Calculated properties

Compound & Symmetry & System & Method & Remark & Result & measured \\
\hline
lithium cadmium gallium selenide (LiCd$_{2}$GaSe$_{4}$) & I$\bar{4}$, #82 & - & r2SCAN & - & calculated energy gap 1.77 eV & - \\
ordered Cd$_{0.25}$Zn$_{0.75}$O & P$\bar{4}$m2, #115 & - & PET-OMat-S+D3(BJ) (machine-learned potential) & without LO-TO splitting & maximum zone-center phonon frequency (no LO-TO splitting) 516 cm-1 & - \\
TaGaP & P4/nmm & - & HSE06 & - & density of states within about 0.2 eV of the Fermi energy 0.300 states/eV per atom & - \\
Pb$_{2}$Sn$_{2}$Se$_{2}$TeS & Cm, #8 & ε_[010] = -1.6%, uniaxial & PET-OMAD-S (machine-learned potential) & without LO-TO splitting & maximum zone-center phonon frequency (no LO-TO splitting) 167 cm-1 & - \\
Mg$_{2}$Cd$_{2}$SSe$_{3}$ & P3m1, #156 & (11$\bar{2}$0) in-plane biaxial strain of +2%, no out-of-plane cell relaxation & r2SCAN+D4 & - & relative permittivity ε$_{r}$ (electronic contribution, averaged over directions) 5.018; long-wavelength refractive index n$_{∞}$ averaged over polarisation directions 2.240 & - \\
barium lead fluoride (BaPbF$_{6}$) & R$\bar{3}$m, #166 & - & r2SCAN+rVV10 & - & formation energy from the elements -2.99 eV per atom & - \\
barium lead oxide (BaPb$_{3}$O$_{4}$) & I4mm, #107 & keeping the SrPb$_{3}$O$_{4}$ lattice & HSE06 & - & mean NN distance 2.319 Å; average distance from the Ba site to its 4 nearest neighbors 2.528 Å & - \\
ordered LaAl$_{0.25}$Ga$_{0.75}$ & Cm, #8 & - & MACE-MPA-0 (machine-learned potential) & - & maximum zone-centre vibrational frequency of the computational cell 213.1 cm-1 & - \\
V-Rh-Al compound V$_{5}$RhAl$_{2}$ & P$\bar{4}$m2, #115 & - & SOGGA & - & density of states within about 0.2 eV of the Fermi energy 0.763 states/eV per atom & - \\
TiAuZn & P63/mmc & - & TM & - & formation energy from the elements -0.29 eV per atom & - \\
ZrSn$_{2}$S$_{2}$Se$_{4}$ & C2/m, #12 & - & HSE06 & - & calculated smallest valence-to-conduction band gap at the same k-point 1.349 eV & - \\
potassium tantalum sulfide (K$_{3}$TaS$_{4}$) & P$\bar{4}$3m, #215 & - & SOGGA & - & formation energy from the elements -1.13 eV per atom & - \\
beryllium oxide (BeO) & P4$_{2}$/mnm, #136 & biaxially strained by +2.4% in the (100) plane & PBEsol & - & calculated energy gap 6.72 eV & unstrained BeO (wurtzite, P63mc): band gap 10.6 eV \\
Ca2SrO3 & P-3m1 & - & mBEEF & - & electron effective mass 0.59 mₑ & - \\
Cu-Pd compound CuPd$_{2}$ & I4/mmm, #139 & - & HSE06 & - & calculated energy gap 0.00 eV & - \\
InAl2PAs2 & Imm2 & - & TPSSh & - & calculated smallest valence-to-conduction band gap at the same k-point 2.322 eV & - \\